crystal; space group; system; theory; volume [Å³/atom]; observed
B1 KF; -; biaxially strained by +2.4% in the (111) plane; MACE-MPA-0 (machine-learned potential); 20; unstrained KF (Fm-3m): volume 19.11 Å³/atom (diffraction)
Sr2Pt5Cd5; P-6m2; -; PET-OMat-S (machine-learned potential); 22; -